r²SCAN predicts that Zr2Rh2PbBi (space group P-4m2) has a density of 10.14 g/cm³, an energy above competing phases of 18 meV/atom, a cohesive energy of 5.25 eV/atom and a states at Fermi level of 0.95 per eV per atom.
PBE gives NaCrVF6 (space group P42nm) a volume of 12.7 Å³ per atom.
r²SCAN predicts that PtRh2O4 (space group P2/c) has a magnetic moment of 0.00 μB per atom.
r²SCAN gives LuTl (space group Pm-3m) a volume of 25.5 Å³ per atom.
r²SCAN predicts that UPt2GaSi (space group P4/nmm) has a volume of 18.1 Å³ per atom.
r²SCAN gives Sc2HfCu2P4 (space group P-3m1) (no spin) a formation energy of -1.11 eV per atom.
r2SCAN+rVV10 gives CuGaSnSe4 (space group I-4) a bulk modulus of 43 GPa.
r²SCAN predicts that AuP (space group I4/mmm) has a volume of 25.9 Å³ per atom.
r2SCAN+rVV10 gives MgAs2Br2 (space group P-3m1) a volume of 26.3 Å³ per atom.
r2SCAN+rVV10 gives RbPaF6 (space group Cmme) a volume of 18.4 Å³ per atom. In experiments on it, the volume is 17.73 Å³/atom (diffraction).
r²SCAN predicts that KBa2Ag6 (space group P6/mmm) has a magnetic moment of 0.00 μB per atom.
r²SCAN gives LiAuAl2 (space group Fm-3m) a shear modulus of 30 GPa and a Young's modulus of 82 GPa.
LDA gives PbHgF4 (space group P21/m) a density of 9.75 g/cm³.
r²SCAN predicts that ZnIn2SnN4 (space group I-42m) has a magnetic moment of 0.00 μB per atom.
r²SCAN predicts that Sr3ZnRhO6 (space group R-3c) has a formation energy of -2.27 eV per atom.
r2SCAN+rVV10 gives V8O7F2 (space group R-3m) a density of 5.41 g/cm³ and a cohesive energy of 5.99 eV/atom.
r²SCAN gives La2O2(CN2) (space group Fmmm) a density of 5.18 g/cm³, an energy above competing phases of 74 meV/atom and a cohesive energy of 6.64 eV/atom.
r²SCAN gives Ni2FeSe4 (space group C2/m) a volume of 17.9 Å³ per atom.
r2SCAN+U predicts that Ac2NiCoO6 (space group Fm-3m) has a magnetic moment of 0.30 μB per atom.
r²SCAN gives CeFeCoB6 (space group Imm2) a density of 6.55 g/cm³, an energy above competing phases of 45 meV/atom, a cohesive energy of 6.09 eV/atom and a states at Fermi level of 0.29 per eV per atom.
HSE06 with spin-orbit coupling gives orthorhombic PbBr2 an excess of the least direct gap over the band gap by HSE06 with spin-orbit coupling of 0.11 eV and a narrowing of HSE06's band gap by spin-orbit coupling of 0.64 eV.
HSE06 predicts that chalcopyrite MgSiN2 has a computed least direct gap of 4.97 eV and a density of 3.17 g/cm³. In experiments on MgSiN2 (Pna21), the smallest direct gap is 6.35 eV (film, optical transmittance) and the density is 3140 kg/m³ (ceramic, 300 K).
r²SCAN gives Re4B3 (space group Pnma) a density of 16.91 g/cm³, a cohesive energy of 6.97 eV/atom and a states at Fermi level of 0.549 per eV per atom.
r²SCAN predicts that ScNiGe2 (space group Cmcm) has a formation energy of -0.57 eV per atom.